DFT results

tetragonal LiMgN (P42/mmc) / DFT (PBEsol) / mean electronic relative permittivity 5.105 / long-wavelength refractive index (mean over directions) 2.259 / birefringence (extraordinary less ordinary index) -0.025
tetragonal Ba2CoS2Br2 (I4/mmm), spins ferromagnetic / revPBE / calculated band gap 0.0 eV
D0a NbNi3, -1% biaxial strain in the (001) plane / DFT (PBE) / lattice constant a 4.211 Å / lattice constant b 5.061 Å / lattice constant c 4.593 Å / density 9.128 g/cm³ / mean distance to the nearest neighbour 2.525 Å / shortest distance from Nb to its first shell of neighbours 2.535 Å [experiment: NbNi3 (Pmmn): a = 4.26, b = 5.116, c = 4.565 Å (diffraction, on the paper's own axes)]
trigonal PdNiSi (P3m1), +1.5% uniaxial strain along [1-100], other dimensions held / LDA (VWN) / density of states within about 0.2 eV of the Fermi level 0.506 states/eV per atom
MnCdPI (P3m1) / DFT (PBEsol) (remark: doubtful: it includes the strain energy of another functional's geometry) / formation energy 0.0 eV/atom
tetragonal BaCa2Sn3O9 (P4/mmm) / PBE0@PBE / calculated band gap 3.8 eV
NbSeI2, two-dimensional (2D) nanosheet, +1.2% biaxial strain in its plane / DFT (PBEsol) / energy relative to the unstrained cell 2.009 meV/atom / mean in-plane stress, positive in tension 0.630 N/m
monoclinic Ta2Nb2CrN5 (C2/m) / DFT (PBE) / density of states within about 0.2 eV of the Fermi level 0.400 states/eV per atom / spin polarisation near the Fermi level 2.63 % / largest spin moment on one atom 2.281 μB
rhombohedral AlBN2 (R3m) / r2SCAN meta-GGA (remark: doubtful) / hole mass (harmonic mean over directions) 0.670 m_e
Mn2CoNi (P2/m), -1.2% biaxial strain in the (001) plane / MEAM (force field) / volume 11 Å³/atom
tetragonal MnFeNi6 (P4/mmm), -0.75% biaxial strain in the (001) plane / SevenNet-0 (machine-learned potential) / volume 11 Å³/atom
TaVN2 (P-6) / SevenNet-0 (machine-learned potential) / shear modulus (Hill average) 24.26 GPa / Young's modulus (Hill average) 70.38 GPa / elastic constant C11 245.9 GPa / elastic constant C12 236.1 GPa / elastic constant C13 187.5 GPa / elastic constant C33 451.5 GPa